DFT results

| Crystal | Symmetry | Case | Theory | Remark | Calculated bandgap energy [eV] | lab value |
|---|---|---|---|---|---|---|
| hexagonal AsNbS4 | P-6m2 | keeping the SbNbS4 lattice | PBE | - | 0.00 | - |
| monoclinic BaPO3 | P2_1/c | uniaxially strained by +3% along [100] | AM05 | - | 5.23 | - |
| orthorhombic Mo2W2ZrHf | Imm2 | ε_biax = +2.25% in the (001) plane, all other strains zero | PBEsol | - | 0.00 | - |
| AsSbSe3 | - | two-dimensional structure | MS2 | - | 0.79 | - |
| orthorhombic CoMnHf | Imma | - | PBEsol | not the ground state | 0.00 | - |
| Li2AsPS6 | Cm | +2% biaxial strain in the (100) plane | HSE06@PBE | - | 2.55 | - |
| rock-salt YbS | - | - | PBE+D3(BJ)-ATM | - | 0.00 | band gap = 1.1 eV |
| cubic In3SrKP4 | P-43m | - | PBE | - | 0.32 | - |